Computed values

According to rev-vdW-DF2, a free-standing 2D crystal of orthorhombic SnSe (No. 62) (4 layers) has an ionization potential of 4.56 eV. In experiments on SnSe (orthorhombic (GeS-type, Pnma)), the ionisation energy is 4.92 eV ((100) face, XPS secondary cut-off).
According to DFT-PBE, a sheet of δ-GaSe (P63mc) (1 layer) has an ionization potential of 5.85 eV. Experimentally, GaSe (phase not stated) has an ionisation energy of 5.4 eV.
At the RPBE+D3 level, a (110)-cut slab of InP (about 8 Å thick, with Sb for the outermost P) shows an ionization potential of 4.14 eV.
According to r2SCAN+rVV10, the (1 1 0) monoclinic Pb₅S₄Te surface (No. 12) (8.2 Å film) has an ionization potential of 4.83 eV.
At the DFT-PBE level, the (0 1 0) orthorhombic InScN₂ surface (No. 59) (6.9 Å film) shows an ionization potential of 4.17 eV.
At the DFT (LDA) level, the (1 1 0) orthorhombic SnTiS₄ surface (No. 74) (5.0 Å film) shows an ionization potential of 6.06 eV.
According to DFT-PBEsol, the (1 0 0) monoclinic InSc₅N₆ surface (No. 12) (6.8 Å film) has an ionization potential of 3.78 eV.
At the DFT (LDA) level, the (1 1 0) facet of clausthalite (PbSe) (8.8 Å film) shows an ionization potential of 4.96 eV.
At the DFT-r2SCAN level, the (1 1 0) tetragonal SnZnSb₂ surface (No. 122) (8.9 Å film) shows an ionization potential of 4.71 eV.
According to HSE06@PBE, a free-standing 2D crystal of rhombohedral ZnCl₂ (No. 166) (4 layers) has an ionization potential of 8.84 eV.
At the DFT-HSE06 level, a (001)-cut slab of GeO₂ (about 9 Å thick, with Se for the outermost O) shows an ionization potential of 7.07 eV.
According to DFT-PBE, the (010) surface of Ta2O5 (Cmmm) (13.1 Å film) has an ionization potential of 5.61 eV.